Computed values

| crystal | symmetry | case | theory | remark | result | experiment |
|---|---|---|---|---|---|---|
| Sn2FeNbO6 | P4/mmm | - | PBEsol | doubtful | spin polarization near the Fermi level -61.33 % | - |
| InAlB2N4 | P3m1 | - | PBEsol | without LO-TO splitting | highest optical phonon frequency at Γ 1212 1/cm | - |
| NbNiSi | F-43m | (111) in-plane biaxial strain of -0.75% | PBEsol | - | average DOS within approximately ±0.2 eV of the Fermi level 0.927 states/eV per atom; mean Fermi speed 3.134 10⁵ m/s; strain energy 1.620 meV atom⁻¹; average of the two in-plane principal stresses (tension taken as positive) -2.297 GPa | - |
| SnTaS2Se2 | P3m1 | - | rev-vdW-DF2 | - | cell volume per atom 22.4 Å3/atom | - |
| indium(II) selenide (InSe) | - | sheet | PBE | - | electron band mass 0.18 mₑ | - |
| rubidium bromide (RbBr) | Fm-3m | constrained to the RbI lattice | PBE | without LO-TO splitting | highest optical phonon frequency at Γ 38 1/cm | unstrained RbBr (rock salt, Fm-3m): zone-centre TO phonon 88.02 cm⁻¹ |
| CV2 | P-3m1 | +1.5% biaxial strain in the (0001) plane | PBEsol | - | frequency of the lowest Γ-point optical mode (negative values denote imaginary frequencies) 218.6 1/cm | - |
| cubic cesium trichlorogermanate | - | - | rev-vdW-DF2 | without LO-TO splitting | highest optical phonon frequency at Γ 109 1/cm | CsGeCl3 (R3m): highest zone-centre phonon 237 cm⁻¹ (powder, unpolarised Raman) |
| Ba2TiSnO6 | Fm-3m | - | WC | - | cell volume per atom 13.5 Å3/atom | - |
| Cu2TaNbS6 | Pmc21 | -0.8% uniaxial strain along [010] | PBE | - | maximum first-shell Ta–neighbour separation r_max 2.807 Å; mean transverse normal strain 0.184 % | - |
| Pd2Na | P63/mmc | -2.4% biaxial strain in the (0001) plane | PET-MAD-S 1.6 (machine-learned potential) | - | strain energy 12.10 meV atom⁻¹; average of the two in-plane principal stresses (tension taken as positive) -4.825 GPa | - |
| SrSc2ZrO6 | R32 | - | SevenNet-0 (machine-learned potential) | - | frequency of the lowest Γ-point optical mode (negative values denote imaginary frequencies) -242.8 1/cm | - |